First-principles data

Q: What does r²SCAN give for Al2Ti2O7 in C2/c (+1.5% uniaxial strain parallel to [001])?
A: The effective mass of electrons is 2.67 m0.

In experiments on unstrained V3B2 (P4/mbm), the volume is 10.02 Å³/atom (diffraction).
Task: estimate the SevenNet-l3i5 (machine-learned potential) result for V3B2 in P4/mbm ((001) plane strained biaxially by -0.8%).
Answer: V/N 9.8 Å^3/atom

Q: What does GGA-PBEsol give for Fe3Sn4 in C2/m?
A: The DOS within ~0.4 eV of E_F is 0.703 states/eV per atom and the highest spin magnetic moment among all atomic sites is 2.098 μ_B.

Q: What does M06-SX give for BaLaFeTaO6 in I-4 (remark: doubtful: the run may have ended in a false, metastable or unconverged electronic or spin state)?
A: The highest spin magnetic moment among all atomic sites is 3.738 μ_B.

Q: What does MACE-MPA-0 (machine-learned potential) give for LiGeNO in Pmmn?
A: The compression modulus is 127 GPa.

Q: What does PET-OMat-S (machine-learned potential) give for Mn3Co2Ni7 in Pmmm (-0.75% uniaxial strain parallel to [100])?
A: The elastic strain energy is 0.226 meV per atom and the axial stress under uniaxial loading (tensile positive) is -0.834 GPa.

Q: What does r²SCAN give for ordered Ge0.5Sn0.5Se0.75Te0.25 in P4mm?
A: The V/N is 26.6 Å^3/atom.

Q: What does SevenNet-l3i5 (machine-learned potential) give for NiAgCu5 in R3m?
A: The V/N is 12.7 Å^3/atom.